DFT results

| formula | symmetry | system | theory | remark | result | experiment |
|---|---|---|---|---|---|---|
| KNaNb2O6 | Pm | - | LDA | - | ⟨ε∞⟩ 5.339; n∞ (orientational average) 2.311 | KNaNb2O6 (alloy, Amm2): electronic permittivity = 4.8 (99% dense, 295 K, oscillator fit to infrared reflectivity and THz spectra); Na0.5K0.5NbO3 (alloy, Amm2): refractive index = 2.23 (film, at 670 nm, along c, 298 K, approximate value, waveguide refractometry) |
| monoclinic YP5 (yttrium pentaphosphide) | P21/m | +1.6% uniaxial strain along [010] | PBEsol | - | elastic strain energy 2.319 meV/atom; longitudinal stress in uniaxial tension (+) or compression (−) 2.383 GPa | - |
| trigonal In3 Ni2 | P-3m1 | - | HSE06 | - | heat of formation -0.26 eV atom⁻¹ | formation enthalpy = -104 kJ/mol (at 298 K) |
| Ga3AlAs3N | Pmm2 | - | HSE06 | - | lowest ω_opt(Γ) (< 0 if imaginary) 73.60 cm-1 | - |
| ScMoSnN | P-3m1 | - | PET-OMAD-S (machine-learned potential) | - | heat of formation -0.80 eV atom⁻¹ | - |
| Mg3Cd | Pm-3m | - | r²SCAN | - | resistivity ρ at 300 K 5.2 μΩ·cm | - |
| hexagonal As1 Ni1 Zr1 | P63/mmc | - | MS-PBEl | - | calculated bandgap 0.00 eV | - |
| rhombohedral Cu4 Ni2 Sb3 Sn3 | R32 | +3% biaxial strain in the (11-20) plane | PET-OMat-S (machine-learned potential) | - | elastic strain energy 11.47 meV/atom; average in-plane stress (tensile positive) 3.323 GPa | - |
| wurtzite zinc sulfide | - | +3% shear strain between [0001] and [11-20] | HSE06 | - | calculated bandgap 3.42 eV | unstrained ZnS (2H, P63mc): band gap = 3.91 eV (2 K, gap at Gamma) |
| rhombohedral Ga1 In1 S2 | R3m | - | HSE06+D3(BJ) | - | cell volume per atom 23.0 Å³/atom | - |
| monoclinic Ag2 Cd1 Ge1 Se1 Te3 | Cm | +2% uniaxial strain along [100], other dimensions held | MACE-MPA-0 (machine-learned potential) | without LO-TO splitting | highest-frequency Γ mode without LO–TO splitting 194 cm-1 | - |
| monoclinic Al2 Ga2 S1 Se4 Te1 | Pm | - | r2SCAN+D3(BJ) | - | calculated bandgap 0.93 eV | - |
| MgZnSe2 | P-4m2 | +1.5% shear strain between [100] and [001] | HSE06 | - | calculated direct gap Eg,dir 2.877 eV | - |
| tetragonal As1 Li6 Sb1 | P4/mmm | 1 + 1 superlattice | PBEsol | doubtful | ⟨ε∞⟩ 9.529; n∞ (orientational average) 3.087 | - |
| TiTaC2 | R3m | - | SevenNet-0 (machine-learned potential) | - | heat of formation -0.65 eV atom⁻¹ | - |
| monoclinic Cd1 La4 Mg1 Pt4 | C2/m | - | LDA | doubtful: it includes the strain energy of another functional's geometry | heat of formation -0.88 eV atom⁻¹ | - |